Calculated properties

We ran GGA-PBEsol on CHf₂N₄ in P3̄m1, No. 164 (-1% axial strain in the [0001] direction) and found that its volume is 12.1 Å³ per atom.
When BiNb₂O₈Sb in I4̄, No. 82 is calculated with SevenNet-0 (machine-learned potential), the volume is 13.6 Å³ per atom.
When ZnAs in Pbca is calculated with r²SCAN, the volume is 19.4 Å³ per atom. As measured, it has a volume of 19.46 Å³/atom (100 K, diffraction).
We ran r²SCAN on BrLaO₄Sb₂ in P4/mmm, No. 123 and found that its volume is 17.4 Å³ per atom.
We ran r2SCAN+SOC on Pb₂Se₂SnTe in P3̄m1, No. 164 ((101̄0)-plane biaxial strain: +3%) and found that its volume is 31.3 Å³ per atom.
When BiS₂Sc₃Te₄ in R3m, No. 160 is calculated with r2SCAN+D3(BJ), the volume is 28.2 Å³ per atom.
We ran LDA on Cd₃HgS₂Te₂ in P3m1, No. 156 and found that its volume is 28.9 Å³ per atom.
When FKRb₂Te in P4/mmm, No. 123 is calculated with r²SCAN, the volume is 32.3 Å³ per atom.
When AgCuIn₄ in P4/mmm, No. 123 is calculated with r²SCAN, the volume is 22.4 Å³ per atom.
When Ba8SbP3 in Amm2 is calculated with PET-MAD-S 1.6 (machine-learned potential), the volume is 37.2 Å³ per atom.
We ran LDA on hcp Au (+0.5% axial strain in the [112̄0] direction) and found that its volume is 16.9 Å³ per atom. When unstrained Au (P63/mmc) is measured, the volume is 17.77 Å³/atom (diffraction).
We ran GGA-PBEsol on RbBiS2 in R-3m and found that its volume is 28.0 Å³ per atom.